Simulation summary

formula & symmetry & system & method & remark & result & measured \\
\hline
Sc₂FeAlO₆ & C2/m, #12 & - & PBE & doubtful & magnetization M 0.2 μB per atom & - \\
sodalite-type magnesia & - & -3% biaxial strain parallel to (001), zero out-of-plane strain & PBE & - & frequency of the lowest Γ-point optical mode (negative values denote imaginary frequencies) 164.9 cm⁻¹; relative permittivity ε_r (electronic contribution, averaged over directions) 2.575 & unstrained MgO (Fm-3m): electronic permittivity 3.01 (single crystal, two-oscillator Lorentz fit, IR reflectance dispersion analysis) \\
tetragonal PbTiO3 & P4mm & - & GW (G₀W₀@PBE) & - & computed smallest valence-to-conduction band gap at the same k-point 3.946 eV & - \\
Cr₃CuN & Pm-3m, #221 & - & PBE & - & computed electronic band gap 0.0 eV & - \\
Mg₃Zn₃W₂N₈ & Pm, #6 & +3% biaxial strain parallel to (001), zero out-of-plane strain & SevenNet-l3i5 (machine-learned potential) & - & strain energy 18.33 meV/atom; avg. in-plane stress (+ = tension) 7.112 GPa & - \\
Ga₃SbN₄ & P3m1, #156 & - & HSE06 & - & computed electronic band gap 0.0 eV & - \\
cubic perovskite lead hafnium oxide & - & at p = 5 GPa & PBEsol & - & computed smallest valence-to-conduction band gap at the same k-point 2.380 eV & PbHfO3 (perovskite, Pbam) at ambient pressure: band gap 3.4 eV (optical measurement) \\
MnFeB₂ & P2₁/m, #11 & (001) plane strained biaxially by -0.5% & PBE & - & magnetization M 0.8 μB per atom & unstrained MnFeB2 (alloy, Pnma): saturation moment per atom 0.6816 μB (magnetometry) \\
zinc telluride & - & - & PBE+D3 & without LO-TO splitting & highest-frequency Γ mode without LO–TO splitting 180 cm⁻¹ & highest zone-centre phonon 177 cm⁻¹ (zinc blende, single crystal, 300 K, off-resonance Raman) \\
Mg₃Zn₅O₈ & Pm, #6 & Pm ordering, 46% unlike pairs & rigid-ion Morse (force field) & - & cell volume per atom 12 A^3/atom & - \\
Hg₂Mn₃O₈ & C2/m, #12 & - & WC & - & magnetization M 0.7 μB per atom & - \\
CsNO & Amm2, #38 & - & r2SCAN & - & lattice parameter a 3.653 angstrom; cell length b 5.239 angstrom; lattice parameter c 6.568 angstrom; theoretical density 4.304 g/cm3; mean nearest-neighbor separation 1.890 angstrom & - \\
Al₃P₂As & P3m1, #156 & +1% strain along [0001], no Poisson relaxation & PBE & - & computed electronic band gap 1.4 eV & - \\
Sn2CSe6 & C222 & at 3 GPa & PBE & - & distance from C to its farthest first-shell neighbor 1.981 angstrom; volumetric strain -10.59 % & - \\
In2Al3PSb4 & R3m & on the lattice of In2Ga3PSb4 & PBE & - & mean nearest-neighbor separation 2.647 angstrom; mean radius of the first coordination shell around the aluminum site 2.639 angstrom & - \\
AlGaBi2 & P3m1 & - & PET-OMat-S (machine-learned potential) & without LO-TO splitting & highest-frequency Γ mode without LO–TO splitting 263 cm⁻¹ & - \\